Calculated properties

Q: What does SevenNet-l3i5 (machine-learned potential) give for the Ni-Co-Ga compound Ni₂CoGa (F4̄3m)?
A: The volume is 11.4 Å³/atom.

Task: estimate the LAK result for the Ca-Ru-Sn compound CaRuSn (P4/nmm).
Answer: volume 24.8 Å³/atom

Task: estimate the PET-OMat-S (machine-learned potential) result for SrMnF6 (R-3m).
Answer: volume 13.1 Å³/atom

Task: estimate the rVV10 result for dicyanogen (Pbca).
Answer: volume 16.0 Å³/atom

Task: estimate the GGA-PBEsol result for the rubidium palladium silver fluoride Rb₂PdAgF₆ (Fm3̄m).
Answer: volume 16.1 Å³/atom

Task: estimate the PET-MAD-S 1.6 (machine-learned potential) result for InGa₂AlN₂Sb₂ (Pm).
Answer: volume 19.8 Å³/atom

Q: What does GGA-PBEsol give for MoS3 (Pbcn)?
A: The volume is 23.6 Å³/atom.

Q: What does GGA-PBEsol give for MoNb₂CN₂ (I4/mmm)?
A: The volume is 10.4 Å³/atom.

Q: What does rMS-RPBEl give for Pb3Sn2S2Se3 (R3m)?
A: The volume is 27.8 Å³/atom.

Q: What does r²SCAN give for CoPdNi4 (P3m1)?
A: The volume is 11.4 Å³/atom.

In experiments on MgCl2 (R-3m), the volume is 21.88 Å³/atom (diffraction).
Task: estimate the DFT-LDA result for alpha-MgCl2 (R-3m).
Answer: volume 20.9 Å³/atom

Q: What does GGA-PBEsol give for the Eu-La-Pt-Zn compound EuLaPt₂Zn₂ (P3̄m1)?
A: The volume is 21.1 Å³/atom.

Task: estimate the GGA-PBEsol result for WAs2 (C2/m) (+2.4% biaxial strain in the (010) plane).
Answer: volume 17.2 Å³/atom

Q: What does r²SCAN give for the Rb-Na-Bi compound RbNa₂Bi (Fm3̄m) (remark: doubtful: two programs disagree under PBEsol)?
A: The volume is 32.0 Å³/atom.

Q: What does r²SCAN give for the Ta-Nb-Cu-Al compound TaNbCuAl₃ (R3m) (uniaxial [11̄00] strain of +1%)?
A: The volume is 15.1 Å³/atom.

Q: What does r²SCAN give for Cd₂Si₂P₃Sb (C2)?
A: The volume is 23.3 Å³/atom.

Task: estimate the vdW-DF3-opt1 result for chalcopyrite cadmium tin phosphide (I4̄2d).
Answer: volume 25.3 Å³/atom

Task: estimate the vdW-DF3-opt1 result for calcium chloride iodide (C2/m).
Answer: volume 33.1 Å³/atom

Task: estimate the optB88-vdW result for the lead cadmium tin telluride Pb₂CdSnTe₄ (P4mm) ((110) biaxial strain, ε = -1.6%).
Answer: volume 33.3 Å³/atom

Task: estimate the CHGNet 0.3.0 (machine-learned potential) result for CdVAlO4 (Imma).
Answer: volume 11.6 Å³/atom

Task: estimate the HSE result for In₃PAsSb (Cm).
Answer: volume 29.6 Å³/atom

Task: estimate the r²SCAN result for the sodium magnesium aluminum sulfide NaMg₂AlS₄ (I4̄2m) ((100) biaxial strain, ε = +2.4%).
Answer: volume 23.2 Å³/atom

Task: estimate the PBEsol+D4 result for the rubidium potassium magnesium hydride RbKMgH₄ (I4mm) (at a pressure of 10 GPa).
Answer: volume 12.3 Å³/atom

Measurements on unstrained GdScO3 (Pnma) find a volume of 12.47 Å³/atom (diffraction).
Q: What does rigid-ion Morse (force field) give for GdScO3 (Pnma) (-1% uniaxial strain along [001])?
A: The volume is 12.6 Å³/atom.